Computed values

triclinic Mo<sub>2</sub>VIn<sub>18</sub>O<sub>36</sub> (space group P1) was studied in r²SCAN (remark: the magnetic order is undecided), where its max. atomic moment equals 0.58 μ_B, its saturation magnetic polarisation J<sub>s</sub> equals 0.02 T and its energetic preference for ferromagnetism over the lowest-lying alternative ordering equals 0.0 meV per magnetic atom.
β-lithium gallium oxide was studied in HSE06, where its total magnetic moment per atom equals 0.00 μB per atom.
NdCrO3 (space group Pnma) was studied in r²SCAN, where its volume per atom equals 11.5 Å^3/atom. In the lab, NdCrO3 (Pnma) shows a volume of 11.33 Å³/atom (diffraction).
The (110) surface plane of orthorhombic PdNiSi<sub>2</sub> (space group Pmc2<sub>1</sub>) was studied in r²SCAN (remark: on (110), next to Si), where its r2SCAN energy of H<sub>2</sub>O fragments coadsorbed on neighboring sites equals -2.14 eV.
Within r²SCAN, tetragonal AlCuCr (space group P4/nmm) is found to have a calculated density of 6.18 g/cm^3, an energy above the convex hull of competing phases of 59 meV per atom, an E<sub>coh</sub> per atom of 3.80 eV atom⁻¹ and a density of states at the Fermi level of 0.49 per eV per atom.
rhombohedral Nb<sub>4</sub>AgS<sub>8</sub> (space group R3m) was studied in r²SCAN+rVV10, where its bulk modulus K equals 58 GPa.
AgAlSnS4 (space group P4322) was studied in HSE06, where its calculated direct gap E<sub>g</sub>^dir equals 1.84 eV and its calculated energy gap including spin-orbit interaction equals 1.81 eV.
The (203) surface plane of tetragonal Al<sub>5</sub>Cu (space group P4/mmm) was studied in r²SCAN+rVV10, where its surface energy σ equals 1.22 J/m^2.
Within QSGW with the vertex, monoclinic Al<sub>2</sub>Ag<sub>2</sub>Se<sub>3</sub>S (space group C2) is found to have a bandgap E<sub>g</sub> (QSGW + vertex) of 3.07 eV and a minimum vertical gap E<sub>g</sub>,dir at the vertex-corrected QSGW level of 3.07 eV.
Within r²SCAN, trigonal Sc<sub>6</sub>O (space group P-31m) is found to have a calculated density of 3.24 g/cm^3, an E<sub>coh</sub> per atom of 4.76 eV atom⁻¹ and a density of states at the Fermi level of 0.783 per eV per atom.
Within r²SCAN+rVV10, orthorhombic SnHfS<sub>3</sub> (space group Pnma) (gap: HSE06, wavelength: 589, thickness: 500) is found to have a calculated E<sub>P</sub> at the smallest direct gap of 0.08 eV.
monoclinic InSr<sub>2</sub>F<sub>7</sub> (space group P2<sub>1</sub>/c) was studied in an optimally tuned hybrid (PBE-based), where its tuned fraction of short-range exact exchange equals 41.9 % and its spread Ω of the Wannier function used in the optimal tuning equals 0.66 Å².
Within r²SCAN, MnAs4 (space group C2/m) is found to have an E<sub>f</sub> of -0.10 eV atom⁻¹.
Within a search for surface states (r²SCAN), chalcopyrite cadmium tin phosphide (remark: may differ on a face or cut of like energy) is found to have a calculated in-gap extent of unoccupied surface states below the bulk CBM of 0.00 eV, a calculated intrusion of filled surface bands into the bulk gap of 0.00 eV and a calculated energy range of the band gap covered by surface states of 0.00 eV.
Within r²SCAN, hexagonal Sc<sub>2</sub>AsSe (space group P6<sub>3</sub>/mmc) is found to have an E<sub>f</sub> of -1.77 eV atom⁻¹.
Within r²SCAN+rVV10, a neutral Te vacancy in Ag2BeSnTe4 (space group I-42m) (Te-rich) is found to have a defect formation energy of 1.42 eV.